First-principles data

Calculations on Zn2SnSeS3 (Cm, monoclinic) with PET-OMat-S (machine-learned potential) yield a bulk modulus of 34 GPa.
Calculations on Ba2GeSe4 (Ama2) (-0.8% biaxial strain in the (001) plane) with DFT-r2SCAN yield a lattice constant a of 10.63 Å, a lattice constant b of 10.98 Å, a lattice constant c of 7.817 Å, a density of 4.828 g/cm³, a mean distance to the nearest neighbour of 2.593 Å and a shortest distance from Ba to its first shell of neighbours of 3.138 Å.
With DFT-r2SCAN, we obtain for InAlSb2 (P-4m2, tetragonal) (-1.6% biaxial strain parallel to (001)) an energy relative to the unstrained cell of 4.001 meV/atom and a mean in-plane stress, positive in tension of -1.263 GPa.
With DFT-PBEsol, we obtain for A15 Zr3Hg a volume of 21.0 Å³/atom. As measured, Zr3Hg (Pm-3n) has a volume of 21.48 Å³/atom (diffraction).
Calculations on Ga3AlAs2Sb2 (R3m, rhombohedral) with DFT-HSE06 yield a calculated smallest direct gap of 0.266 eV.
With DFT-HSE06, we obtain for MgZnCd2Te4 (Cm) a calculated smallest direct gap of 1.960 eV.
Calculations on half-Heusler TiPtGe with DFT-r2SCAN yield a volume of 17.5 Å³/atom.
Calculations on Mo2BSn (P63/mmc, hexagonal) with DFT-PBEsol yield a resistivity at 300 K of 31.9 μΩ cm.